Computed values

crystal	space group	system	theory	remark	result	measured
aluminum selenide (Al2Se3)	No. 9	+2% biaxial (001) strain at constant perpendicular cell length	HLE16	-	calculated band gap 2.34 eV	unstrained Al2Se3 (Cc): band gap 3.1 eV
Mo1 Pd2 Si3 Zr3	No. 38	-	r2SCAN meta-GGA	doubtful	phonon-limited resistivity at 300 K 105.4 μΩ cm	-
Li4CaBi2	R-3m	-	HSE06 hybrid DFT	-	calculated band gap 0.99 eV	-
Cu1 Ir1 S4 Sn1	No. 74	-	DFT (PBEsol)	-	hole mass (harmonic mean over directions) 0.619 m_e; shear modulus (Hill average) 48.06 GPa; Young's modulus (Hill average) 124.0 GPa; Poisson's ratio (Hill average) 0.290; longitudinal speed of sound in a polycrystal 5.004 km/s	-
C1 N5 Ti2 V4	No. 156	cell parameters taken from Ti2W4CN5	TM	-	density of states within about 0.4 eV of the Fermi level 0.518 states/eV per atom; spin polarisation near the Fermi level -1.99 %; largest spin moment on one atom 0.568 μB	-
Pt3 Rb2 Te4	No. 69	-	DFT (PBEsol)	-	calculated band gap 0.66 eV	-
PbSbO2F	P21/m	-	DFT (PBEsol)	-	bulk modulus 34 GPa	-
Ni1 O16 V4 Zn5	No. 12	-	DFT (PBEsol)	-	bulk modulus 131 GPa	-
Be2 S1 Se4 Te1 Zn4	No. 1	-	SCAN+rVV10	-	mean electron effective mass 0.20 m_e	-
lead dioxide (PbO2)	No. 141	-	DFT-LDA	-	density of states within about 0.2 eV of the Fermi level 0.387 states/eV per atom	-
Cu4 Er1 Zn1	No. 216	-	HISS	-	calculated band gap 0.00 eV	-
Ba3 Ca5 Cd2	No. 1	-	MACE-MPA-0 (machine-learned potential)	-	shear modulus (Hill average) 9.06 GPa; Young's modulus (Hill average) 22.75 GPa; highest zone-centre vibration of the computed cell 132.3 cm⁻¹; energy of mixing from Ca4Cd and Ba4Cd in the I4/m structure 25.92 meV/atom; Poisson's ratio (Hill average) 0.256; longitudinal speed of sound in a polycrystal 2.906 km/s	-
Al2 As3 B1	No. 119	(001) biaxial strain, ε = -0.75%	r2SCAN meta-GGA	-	volume 19.5 Å³/atom	-
Rh2Co4AlGa5	I4/mmm	-	r2SCAN meta-GGA	-	net magnetic moment 0.17 μB/atom	-
Al1 Ba2 Zn2	No. 71	cell parameters taken from Sr2Zn2Al	SCAN+rVV10	-	calculated band gap 0.00 eV	-
Ga1 In1 S6 Sc2	No. 6	-	r2SCAN+D3(BJ)	-	volume 23.6 Å³/atom	-